Calculated properties

| compound | case | functional | cell volume per atom [Å³/atom] | expt. |
|---|---|---|---|---|
| cubic perovskite lead(II) titanate | 3 GPa | PW91 | 12.3 | PbTiO3 (P4mm) at ambient pressure: volume 12.67 Å³/atom (158 K, diffraction) |